[PBEsol] silver aluminium telluride (AgAlTe2) (space group P21/c, #14): hole mass (harmonic mean over directions) = 0.618 m_e
[r2SCAN+D3(BJ)] magnesium cadmium sulfide (Mg3CdS4) (space group P-43m, #215): calculated widest gap near the Fermi level = 3.352 eV, calculated gap between filled and empty levels = 3.352 eV
[rVV10] WMoS2Te2 (space group P2/m) (remark: without LO-TO splitting): highest zone-center phonon frequency = 386 cm-1
[HLE17] indium gallium nitride (InGa4N5) (space group Cm, #8), neutral gallium-site vacancy (V_Ga) (site 1 of 4), periodic cell with 30 atoms (remark: doubtful): calculated widest gap near the Fermi level = 0.495 eV; vs observed: InGa4N5 (alloy, P63mc): band gap 2.66 eV (film, 45 nm, band-edge photoluminescence peak)